DFT results

Compound; Symmetry; Case; Method; Remark; Result; measured
trigonal LuF3; P-3m1, no. 164; -2.4% uniaxial strain along [0001]; PBE+D3; -; "energy relative to the unstrained cell 8.397 meV/atom; uniaxial stress, positive in tension -8.251 GPa"; -
trigonal AuCrTe2; P-3m1, no. 164; -; MACE-MPA-0 (machine-learned potential); "not the ground state; without LO-TO splitting"; highest zone-center phonon 165 cm-1; -
MnCoP; Pnma; -; DFT-PBE; -; "lattice constant a 5.879 Å; lattice constant b 3.448 Å; lattice constant c 6.671 Å; density 7.115 g/cm³; mean distance to the nearest neighbour 2.258 Å; shortest distance from P to its first shell of neighbours 2.184 Å"; a = 5.96, b = 3.49, c = 6.717 Å (diffraction, on the paper's own axes)
monoclinic ordered Cd0.5Zn0.5O; Cm, no. 8; +2% biaxial strain in the (001) plane; DFT-PBEsol; -; "energy relative to the unstrained cell 2.278 meV/atom; mean in-plane stress, positive in tension 1.339 GPa"; -
WMoSe6; Amm2; -; DFT-PBEsol; -; density of states within about 0.2 eV of the Fermi level 0.550 states/eV per atom; -
antiperovskite La3InN; Pm-3m; +2.4% biaxial strain in the (001) plane, other dimensions held; DFT-PBEsol; -; "mean distance to the nearest neighbour 2.775 Å; shortest distance from In to its first shell of neighbours 3.624 Å; longest distance from In to its first shell of neighbours 3.667 Å"; -
tetragonal Hf2TiSiO8; I-4m2, no. 119; +2.4% uniaxial strain along [110], other dimensions held; AM05; -; computed band gap 3.71 eV; -
orthorhombic Ni2GaBi; Pmn2_1, no. 31; -; MACE-MPA-0 (machine-learned potential); -; "shear modulus (Hill average) 26.93 GPa; Young's modulus (Hill average) 73.23 GPa"; -